## ordered CaSn₂Se₁.₅S₁.₅ [No. 10]
HSE06 results
calculated lowest direct bandgap: 0.775 eV
hole effective mass (harmonic mean over directions): 0.196 m_0

## Sr₂Cu₂O₅ [No. 55], uniaxial strain ∥ [001]: -2%
HSE06 results
remark: doubtful
calculated lowest direct bandgap: 0.943 eV

## Hg₂Zn₅S₇ [No. 119]
optB86b-vdW results
calculated lowest direct bandgap: 0.797 eV

## Al₄ZrGeS₁₀ [No. 38]
LDA results
calculated lowest direct bandgap: 0.728 eV

## ordered BaSrSi₀.₅Ge₀.₅S₄ [No. 6]
r²SCAN results
calculated lowest direct bandgap: 3.194 eV

## C6Al2Cl10N2S4 [P-1], +2% uniaxial strain along [001], other dimensions held
LDA results
calculated lowest direct bandgap: 0.842 eV

## ordered CaHf₀.₅Ti₀.₅O₃ [No. 87], uniaxial strain ∥ [100]: +2.4%
HSE06 results
calculated lowest direct bandgap: 4.490 eV
strain energy: 4.547 meV/atom
σ (uniaxial, tension positive): 5.324 GPa

## AgCdGaTe₂Se [No. 9], under biaxial strain of -1.5% in the (100) plane
PBEsol0 results
calculated lowest direct bandgap: 1.562 eV

## C₄F₆ [No. 166]
LDA results
calculated lowest direct bandgap: 5.977 eV

## RbLiWO4 [P63], on the lattice of RbLiCrO4
evGW@r2SCAN results
calculated lowest direct bandgap: 7.748 eV

## RbNa₂P [No. 59]
SOGGA11-X results
calculated lowest direct bandgap: 2.177 eV

## CCl2F2 [Fdd2], at 2 GPa
HSE06+D3 results
calculated lowest direct bandgap: 7.533 eV

## PbCuSeF [No. 129]
r²SCAN results
calculated lowest direct bandgap: 1.378 eV

## Ag₆AsPS₈ [No. 6]
GW (G0W0 from r2SCAN) results
calculated lowest direct bandgap: 1.811 eV

## ordered Rb₀.₅K₀.₅BaSb [No. 187]
MN12-SX results
calculated lowest direct bandgap: 0.896 eV

## ordered Y₃Sc₀.₅Ga₀.₅N₄ [No. 10]
evGW@r2SCAN results
calculated lowest direct bandgap: 0.980 eV
median of the energy distribution of optical transitions: 5.417 eV

## Sn7S3SeTe3 [R3m], on the lattice of Pb7S3SeTe3
r²SCAN results
remark: doubtful: a control may not isolate what it is meant to, or may not be quite as described
calculated lowest direct bandgap: 0.429 eV

## NaZn₄As₃ [No. 166], uniaxial strain ∥ [112̄0]: +0.8%
r²SCAN results
calculated lowest direct bandgap: 0.418 eV

## In2Ga3P4As [Cm]
r²SCAN results
calculated lowest direct bandgap: 1.244 eV

## MgB2GeO6 [R-3], +3% shear strain between [1-100] and [0001]
HSE06 results
calculated lowest direct bandgap: 6.793 eV
hole effective mass (harmonic mean over directions): 1.470 m_0
strain energy: 1.768 meV/atom
shear stress: 2.181 GPa

## AlGa₄NP₄ [No. 1], -2.4% equibiaxial strain in (001), other strain components zero
HSE06 results
calculated lowest direct bandgap: 2.468 eV
strain energy: 17.05 meV/atom
average of the two in-plane principal stresses (tension taken as positive): -6.539 GPa

## Ag₃InAl₂Se₆ [No. 82]
TASK results
calculated lowest direct bandgap: 2.007 eV

## Sn₃ZnO₄ [No. 38]
HSE06 results
calculated lowest direct bandgap: 2.774 eV

## In₅Ga₂Sb₇ [No. 160]
HSE12 results
calculated lowest direct bandgap: 0.345 eV

## ordered Zn₀.₅Cd₀.₅GePAs [No. 5], +4.5% [010]/[100] shear strain
HSE06 results
calculated lowest direct bandgap: 1.124 eV
hole effective mass (harmonic mean over directions): 0.182 m_0
strain energy: 7.848 meV/atom
shear stress: 2.470 GPa

## sulfur(IV) oxide [No. 4], at 1 GPa
CAM-B3LYP results
calculated lowest direct bandgap: 8.073 eV

## ordered Ba₀.₅Sr₀.₅Se₀.₇₅Te₀.₂₅ [No. 47]
HSE06 results
calculated lowest direct bandgap: 2.621 eV

## LaCO [No. 12]
HSE06 results
calculated lowest direct bandgap: 4.385 eV

## orthorhombic germanium(II) sulfide [No. 62], +1.8% [100]/[010] shear strain
vdW-DF2 results
calculated lowest direct bandgap: 1.661 eV
experiment: unstrained GeS (Pnma): smallest direct gap 1.6 eV (single crystal, room-temperature absorption)

## C₂N₂S₂Se [No. 62], at 0.5 GPa
r2SCAN+D4 results
calculated lowest direct bandgap: 2.555 eV

## HfZrPtS6 [P3m1]
HSE06+D3(BJ) results
calculated lowest direct bandgap: 2.049 eV

## C6H16O14 [P-1], -1.5% biaxial strain in the (001) plane
HISS results
calculated lowest direct bandgap: 8.097 eV
hole effective mass (harmonic mean over directions): 1.655 m_0